{"compound": "Ge7Si", "space_group": "Pm", "method": "HSE06 hybrid DFT", "calculated Eg [eV]": 0.94}
{"compound": "BiBa4NSe", "space_group": "I4mm, #107", "method": "HSE06 hybrid DFT", "calculated Eg [eV]": 1.12}
{"compound": "RhTa5O10F8", "space_group": "P-1", "method": "r2SCAN+rVV10", "total magnetic moment per atom [μ_B/atom]": 0.00}
{"compound": "Ca3YSi4", "space_group": "Pmm2", "method": "r2SCAN meta-GGA", "crystal density [g/cm3]": 2.90, "energy above the convex hull of competing phases [meV/atom]": 24, "E_coh [eV/atom]": 4.30, "Fermi-level density of states [per eV per atom]": 0.41}
{"compound": "alpha-KNO3", "space_group": "Pnma", "method": "r2SCAN meta-GGA", "cell volume per atom [Å³ per atom]": 15.5, "lab value": "volume 15.96 Å³/atom (298 K, diffraction)"}
{"compound": "CuAu-type In0.5Ga0.5P", "method": "r2SCAN+rVV10", "crystal density [g/cm3]": 4.51, "energy above the convex hull of competing phases [meV/atom]": 28, "E_coh [eV/atom]": 3.60}
{"compound": "Li4Al3NbO8", "space_group": "P63/mmc", "method": "r2SCAN, with a core hole", "average O 1s core-electron binding energy (CEBE) in the core-hole approach [eV]": 530.87, "range of O 1s core-level binding energies across sites [eV]": 0.47}
{"compound": "Na12Sr2CaC9N18", "space_group": "P-3m1, #164", "method": "r2SCAN meta-GGA", "cell volume per atom [Å³ per atom]": 13.5}
{"compound": "MgHf2CoNi2Sb2As", "space_group": "P3m1", "method": "r2SCAN meta-GGA", "total magnetic moment per atom [μ_B/atom]": 0.00}
{"compound": "ordered Ga0.5Al0.5P", "space_group": "P-4m2, #115", "method": "r2SCAN meta-GGA", "cell volume per atom [Å³ per atom]": 20.4}
{"compound": "FeCaO3", "space_group": "P21/m, #11", "method": "r2SCAN meta-GGA", "formation energy from the elements [eV/atom]": -2.20}
{"compound": "FeB2", "space_group": "Pmmn, #59", "method": "r2SCAN meta-GGA", "r2SCAN electron-phonon resistivity at 300 K in the lowest-resistivity direction [μΩ cm]": 29.42, "maximum-to-minimum directional resistivity ratio from the r²SCAN functional": 2.57, "Ziman resistivity ρe-ph at T = 77 K (r²SCAN) [μΩ cm]": 3.18, "r2SCAN phonon-limited TCR at 300 K [% per K]": 0.440, "r2SCAN Drude scattering time τ at 300 K [fs]": 19.9, "intraband plasma energy at the r2SCAN level [eV]": 2.45}
{"compound": "GaCa2SiAs", "space_group": "P63/mmc, #194", "method": "HSE06 hybrid DFT", "calculated Eg [eV]": 0.00}
{"compound": "AlIn4Li2As3Se4", "space_group": "Cmc21, #36", "method": "r2SCAN+rVV10", "B0 [GPa]": 45}
{"compound": "InBi", "space_group": "I41md", "method": "r2SCAN meta-GGA", "crystal density [g/cm3]": 8.63, "energy above the convex hull of competing phases [meV/atom]": 191, "E_coh [eV/atom]": 2.24, "Fermi-level density of states [per eV per atom]": 0.47}
{"compound": "ordered Cd0.5Zn0.5Se", "space_group": "P-4m2, #115", "method": "HSE06 hybrid DFT", "calculated minimum vertical gap between the valence and conduction bands [eV]": 1.79, "calculated fundamental gap including spin–orbit effects [eV]": 1.66, "lab value": "Cd0.5Zn0.5Se (alloy, F-43m): band gap 2.1 eV (experimental value quoted from Adachi's 2009 compilation)"}
{"compound": "NaLiF2", "space_group": "R3m", "system": "temperature: 300", "method": "Boltzmann equation in PET-MAD, on a structure that the potential relaxed and DFT didn't", "average phonon linewidth-to-frequency ratio at 300 K from the Boltzmann transport equation with a machine-learned interatomic potential [%]": 8.83}
{"compound": "IrGe", "space_group": "P63/mmc, #194", "method": "r2SCAN meta-GGA", "cell volume per atom [Å³ per atom]": 16.2, "lab value": "IrGe (Pnma): volume 15.37 Å³/atom (diffraction)"}
{"compound": "Fe5SiB2", "space_group": "I4/mcm", "system": "(114) surface", "method": "r2SCAN meta-GGA", "specific surface energy [J/m²]": 2.48}
{"compound": "Sc5CN4", "space_group": "I4/m, #87", "system": "wavelength: 633, thickness: 10", "method": "r2SCAN meta-GGA", "b* color value (+ yellow, − blue)": 4, "C* value in CIELAB colour space": 5, "solar absorption efficiency of a flat surface [%]": 63, "daylight transmittance at a film thickness of 10 nm [%]": 54, "bandwidth of hyperbolic dispersion [eV]": 0.03, "polarization contrast in reflectance at 633 nm [points]": 6}
{"compound": "Na9Be3B11O24", "space_group": "R3, #146", "method": "r2SCAN meta-GGA", "max. harvester FoM e31,f²/ε [GPa]": 3.7}
{"compound": "AlCr12Rh7O48", "space_group": "R3", "method": "r2SCAN+U", "calculated Kane parameter Ep for the transition across the lowest direct bandgap [eV]": 0.01, "calculated absorption onset offset E_onset − Eg [eV]": 0.03, "birefringence Δn at 589 nm": 0.351, "n at 589 nm": 2.86}
{"compound": "MoSi2-type Zr2Pd", "space_group": "I4/mmm", "method": "r2SCAN meta-GGA", "formation energy from the elements [eV/atom]": -0.49}
{"compound": "BeCaGe", "space_group": "P63/mmc, #194", "method": "r2SCAN meta-GGA", "cell volume per atom [Å³ per atom]": 19.4}
{"compound": "CuSrPH", "space_group": "P4/nmm, #129", "method": "r2SCAN+rVV10", "calculated Eg [eV]": 0.00}
{"compound": "Nb2BaNaO6", "space_group": "Fm-3m, #225", "method": "r2SCAN meta-GGA", "formation energy from the elements [eV/atom]": -2.95}
{"compound": "Sr4Ga8Ge15", "space_group": "I-42m", "method": "Boltzmann equation in r2SCAN+rVV10", "max-to-min anisotropy ratio of the phonon thermal conductivity at 300 K from r²SCAN BTE calculations": 1.10, "smallest eigenvalue of the κL tensor at 300 K (r2SCAN-BTE) [W/mK]": 1.10, "mean relative phonon linewidth at 300 K (dispersion-corrected r2SCAN) [%]": 1.9, "Tr(κL)/3 at 300 K from DFT (r2SCAN) and the Boltzmann transport equation [W/mK]": 1.14, "lab value": "Sr4Ga8Ge15 (type-I clathrate, Pm-3n): thermal conductivity 1 W/(m K) (298 K)"}
{"compound": "Ta2SnO6", "space_group": "P-31m, #162", "method": "HSE06 with spin-orbit coupling where it matters, at 300 K", "m*_DOS,h (HSE06) [m0]": 0.60}
{"compound": "ZnGe3Si4As2", "space_group": "I-4m2, #119", "method": "r2SCAN meta-GGA", "B0 [GPa]": 81}
{"compound": "ordered Sn0.5Ge0.5Te", "space_group": "R3m, #160", "system": "temperature: 600, bands: hse06, carriers: electrons, doping: 19", "method": "strained cells' stresses (r2SCAN+rVV10)", "longitudinal elastic modulus (AMSET input) [GPa]": 68}
{"compound": "TiMg2O3", "space_group": "P31m, #157", "method": "r2SCAN meta-GGA", "crystal density [g/cm3]": 4.23, "energy above the convex hull of competing phases [meV/atom]": 110, "E_coh [eV/atom]": 5.58}
{"compound": "MgCa", "space_group": "Pm-3m, #221", "method": "phonons alone in r2SCAN, at 300 K", "electron MFP at 300 K from r²SCAN [nm]": 13.5}